Calculated properties

Crystal	Space group	System	Theory	Result	lab value
Li2NiO3	C2/m, no. 12	-	r²SCAN+U	bulk modulus B0 133 GPa	-
Al2Li2NbRe	P4/nmm, no. 129	-	DFT (r2SCAN)	net magnetization 0.04 μB per atom	-
Sr6Lu17AgO32	Pm	-	hybrid DFT (HSE06)	computed band gap 4.54 eV	-
Ba3Cu2Ge7S18	P1, no. 1	-	DD-r²SCANH with spin-orbit coupling	computed band gap 2.54 eV	-
Al3Hf2Mg	P63/mmc, no. 194	-	DFT (PBE)	net magnetization 0.00 μB per atom	-
La2CoFeO6	R-3	-	DFT (r2SCAN)	crystallographic density Dx 7.07 g/cm3; decomposition energy (negative if stable) -10 meV per atom; cohesive energy per atom 6.12 eV/atom	-
BeIrZr	P-62m, no. 189	-	DFT (r2SCAN)	volume per atom 14.4 Å³/atom	-
AuLi2Sn	F-43m, no. 216	-	DFT (r2SCAN)	bulk modulus B0 65 GPa	-
AlMn2Rh4Si	P4/mmm, no. 123	pair: Al Mn	PET-OMATPES, in a cluster expansion on structures that the potential relaxed and DFT didn't	disordering temperature T_dis (MLIP-CE) 1794 K; antisite fraction at 1000 K from an MLIP-based cluster expansion 5.8 %; energy of ordering from the cluster expansion of a machine-learned force field 35 meV per atom	-
barium calcium tungstate	R-3, no. 148	-	hybrid DFT (HSE06)	computed minimum direct energy gap 4.36 eV	Ba2CaWO6 (I4/m): band gap 3.6 eV (powder, diffuse reflectance)
Co6Fe3Ge3O16	P1, no. 1	-	DFT (r2SCAN)	crystallographic density Dx 5.72 g/cm3; cohesive energy per atom 5.03 eV/atom	-
Ac5SbSe4	I4/mmm	-	r²SCAN+rVV10	net magnetization 0.00 μB per atom	-
AsHg3ISe4	P63mc, no. 186	-	r²SCAN+D4	volume per atom 29.4 Å³/atom	-
cesium metaphosphate	P212121, no. 19	-	DD-r²SCANH with spin-orbit coupling	computed band gap 9.79 eV	-
CrNiO3	R3c, no. 161	-	r²SCAN+rVV10	largest local moment 2.20 μ_B; volume magnetization μ0M 1.01 T; spin polarization ratio at the Fermi energy (absolute value) 100 %; energy gain of the FM state over the most stable alternative spin configuration 26 meV per magnetic atom	-
Co5Pt2V	Pmmm, no. 47	-	DFT (r2SCAN)	volume per atom 12.4 Å³/atom	-